DFT results

- As₂Te₃, two-dimensional structure, uniaxial ε = +0.75% along the shortest lattice translation: DFT (PBEsol) (remark: without LO-TO splitting) highest phonon wavenumber at q = 0 (without LO–TO splitting) 209 cm-1
- PtAsF, sheet: DFT-LDA (remark: without LO-TO splitting) highest phonon wavenumber at q = 0 (without LO–TO splitting) 349 cm-1
- trigonal Te, +1.6% axial strain in the [11-20] direction: PBE+D3(BJ) (remark: without LO-TO splitting) highest phonon wavenumber at q = 0 (without LO–TO splitting) 128 cm-1; vs experiment: unstrained Te (P3221): highest zone-centre phonon = 142 cm⁻¹ (Raman)
- AlN (P63/mmc), +1.5% uniaxial strain along [11-20]: DFT (PBE) (remark: without LO-TO splitting) highest phonon wavenumber at q = 0 (without LO–TO splitting) 772 cm-1; vs experiment: AlN (F-43m): highest zone-centre phonon = 646 cm⁻¹ (film, infrared spectroscopic ellipsometry)
- macedonite (PbTiO₃), +1.6% axial strain in the [110] direction: r2SCAN meta-GGA (remark: without LO-TO splitting) highest phonon wavenumber at q = 0 (without LO–TO splitting) 673 cm-1; vs experiment: unstrained PbTiO3 (tetragonal, P4mm): highest zone-centre phonon = 794 cm⁻¹ (single crystal, A1(LO3) mode, Raman)
- LiCa₄GaAs₄ (Cm, monoclinic), +1.6% axial strain in the [001] direction: PET-OMat-S (machine-learned potential) (remark: without LO-TO splitting) highest phonon wavenumber at q = 0 (without LO–TO splitting) 456 cm-1
- B4 ZnO, -0.8% axial strain in the [1-100] direction: Tersoff (force field) (remark: without LO-TO splitting) highest phonon wavenumber at q = 0 (without LO–TO splitting) 677 cm-1; vs experiment: ZnO (P63mc): highest zone-centre phonon = 552 cm⁻¹ (the silent B1 mode, at 10 K, by inelastic neutron scattering, on a single crystal)
- Ca3CTe (Pm-3m): rSCAN (remark: without LO-TO splitting) highest phonon wavenumber at q = 0 (without LO–TO splitting) 345 cm-1
- AlIn₂GaO₆ (R3, rhombohedral): SevenNet-l3i5 (machine-learned potential) (remark: without LO-TO splitting) highest phonon wavenumber at q = 0 (without LO–TO splitting) 635 cm-1
- Hg5Se4Te (I-4m2), +2% uniaxial strain along [001], other dimensions held: MACE-MPA-0 (machine-learned potential) (remark: without LO-TO splitting) highest phonon wavenumber at q = 0 (without LO–TO splitting) 151 cm-1
- MgZrN₂ (R-3m, rhombohedral): MACE-MPA-0 (machine-learned potential) (remark: without LO-TO splitting) highest phonon wavenumber at q = 0 (without LO–TO splitting) 582 cm-1
- ZrNbCN (P3m1): PET-OMat-S (machine-learned potential) (remark: without LO-TO splitting) highest phonon wavenumber at q = 0 (without LO–TO splitting) 684 cm-1